## TaMoSiC3 (space group P3m1)
r²SCAN results
frequency of the lowest Γ-point optical mode (negative values denote imaginary frequencies): 86.71 cm⁻¹

## hexagonal SnCr3Ge2 (space group P6/mmm)
SevenNet-l3i5 (machine-learned potential) results
single-crystal elastic constant C44: 45.86 GPa
Poisson's ratio (Voigt–Reuss–Hill average): 0.322
polycrystalline longitudinal sound velocity: 5.541 km/s
transverse sound velocity v_t of the polycrystalline aggregate: 2.837 km/s
Debye temperature from elastic wave velocities: 373.7 K

## orthorhombic Tl2BaSe4 (space group Cccm)
rev-vdW-DF2 results
volume per atom: 33.3 Å³/atom

## monoclinic ordered Sc0.5In0.5N (space group Cm)
GGA-PBEsol results
static ε_r: 12.9

## monoclinic Sc2Si2O7 (space group P21/c), cell parameters taken from Y2Si2O7
DD-r²SCANH results
computed bandgap energy: 7.74 eV

## tetragonal WGe2 (space group I4/mmm), biaxially strained by -2% in the (001) plane
r²SCAN results
DOS near E_F (about ±0.2 eV): 0.247 states/eV per atom
mean Fermi velocity ⟨v_F⟩: 4.884 10⁵ m/s
strain energy per atom: 17.10 meV atom⁻¹
mean biaxial stress (tension positive): -9.279 GPa

## orthorhombic ordered CoAlSn0.5Si0.5 (space group Imma)
GGA-PBEsol results
remark: without LO-TO splitting
highest Γ-point phonon frequency: 403 cm⁻¹

## NbVO5 (space group Ama2)
GGA-PBEsol results
average electron effective mass: 0.77 m_e

## orthorhombic FeVB2 (space group Amm2), external pressure of 10 GPa
r²SCAN+rVV10 results
volume per atom: 8.2 Å³/atom

## B2NP (space group P-4m2)
vdW-DF3-opt2 results
frequency of the lowest Γ-point optical mode (negative values denote imaginary frequencies): 409.1 cm⁻¹

## rhombohedral ordered NiZr0.5Ti0.5O3 (space group R3)
PBEsol+U results
total magnetic moment per atom: 0.40 μB/atom

## tetragonal CaLi2OSe (space group P4/mmm)
LDA results
E_f: -2.14 eV atom⁻¹

## triclinic ordered HfTa0.5Nb2.5S6 (space group P1)
r²SCAN results
computed bandgap energy: 0.69 eV

## tetragonal NbLaCaBaO6 (space group I-4)
HSE results
computed bandgap energy: 5.01 eV

## tetragonal Pd2PtSc (space group P4/mmm)
HSE results
computed bandgap energy: 0.00 eV

## monoclinic ZnSr2O2Br2 (space group C2/m)
r²SCAN+D3(BJ)-ATM results
frequency of the lowest Γ-point optical mode (negative values denote imaginary frequencies): 64.70 cm⁻¹
relative permittivity ε_r (electronic contribution, averaged over directions): 3.529
directionally averaged long-wavelength refractive index: 1.879

## monoclinic Nb2PbO6 (space group C2/m), biaxially strained by +3% in the (001) plane, cell otherwise fixed
r²SCAN+rVV10 results
strain energy per atom: 21.00 meV atom⁻¹
mean biaxial stress (tension positive): 7.227 GPa

## trigonal ordered Cd0.75Zn0.25S0.5Te0.5 (space group P3m1), external pressure of 6 GPa
Stillinger-Weber (force field) results
remark: without LO-TO splitting
highest Γ-point phonon frequency: 438 cm⁻¹

## CsKAg2Te2 (space group P-3m1), on the lattice of CsKNa2Te2
GGA-PBEsol results
frequency of the lowest Γ-point optical mode (negative values denote imaginary frequencies): 23.15 cm⁻¹

## rhombohedral Ga3RuMg2 (space group R-3m)
PET-OMat-S (machine-learned potential) results
G_VRH: 50.60 GPa
aggregate Young's modulus Y (VRH): 128.6 GPa
single-crystal elastic constant C11: 138.9 GPa
single-crystal elastic constant C12: 57.80 GPa
single-crystal elastic constant C13: 62.30 GPa
single-crystal elastic constant C33: 217.5 GPa

## monoclinic Mg2C3 (space group C2/m), biaxially strained by +3% in the (100) plane
GGA-PBEsol results
strain energy per atom: 7.863 meV atom⁻¹
mean biaxial stress (tension positive): 3.682 GPa

## rhombohedral HfZnO3 (space group R-3)
r²SCAN+rVV10 results
E_f: -2.87 eV atom⁻¹

## tetragonal GaCdZr4 (space group I422), uniaxial strain ε = +2% along [110]
r²SCAN+SOC results
DOS near E_F (about ±0.2 eV): 0.925 states/eV per atom
strain energy per atom: 2.628 meV atom⁻¹
stress along the uniaxial loading direction (positive for tension): 2.038 GPa

## monoclinic NbLaSr2O6 (space group C2/m)
GGA-PBEsol results
harmonic mean of the directional hole effective masses: 3.201 m_e
G_VRH: 46.23 GPa
aggregate Young's modulus Y (VRH): 124.1 GPa
highest Γ-point phonon frequency of the simulation cell: 747.6 cm⁻¹
Poisson's ratio (Voigt–Reuss–Hill average): 0.342
polycrystalline longitudinal sound velocity: 5.864 km/s

## tetragonal ordered Mg1.5Cd1.5Pt2Au (space group I4/mmm)
GGA-PBEsol results
transverse sound velocity v_t of the polycrystalline aggregate: 1.885 km/s
Debye temperature from elastic wave velocities: 247.2 K

## monoclinic ordered NaLiZnSe1.5S0.5 (space group Cm)
HSE results
harmonic mean of the directional hole effective masses: 0.628 m_e
G_VRH: 20.33 GPa
aggregate Young's modulus Y (VRH): 51.40 GPa
highest Γ-point phonon frequency of the simulation cell: 427.8 cm⁻¹
alloy formation enthalpy from the P3m1 parent compounds NaLiZnSe2 and NaLiZnS2: 16.50 meV atom⁻¹
Poisson's ratio (Voigt–Reuss–Hill average): 0.264

## monoclinic SrO2 (space group C2/c)
GGA-PBEsol results
volume per atom: 14.8 Å³/atom
experiment: SrO2 (I4/mmm): volume 13.76 Å³/atom (diffraction)

## rhombohedral ordered Cd0.25Hg0.25Zn0.5S (space group R3m), uniaxial strain ε = -1.5% along [11-20]
DD-r²SCANH results
computed minimum direct energy gap: 1.956 eV

## tetragonal RbClF (space group I4/mmm)
r²SCAN results
volume per atom: 24.7 Å³/atom

## monoclinic MgSiO3 (space group P21/m)
rVV10 results
frequency of the lowest Γ-point optical mode (negative values denote imaginary frequencies): 104.8 cm⁻¹

## rutile-type ZrO2
GGA-PBEsol results
volume per atom: 12.7 Å³/atom
experiment: ZrO2 (P21/c): volume 11.72 Å³/atom (diffraction)

## monoclinic ordered Ga1.5Al0.5Se0.5TeS1.5 (space group Cm)
r²SCAN results
E_f: -0.69 eV atom⁻¹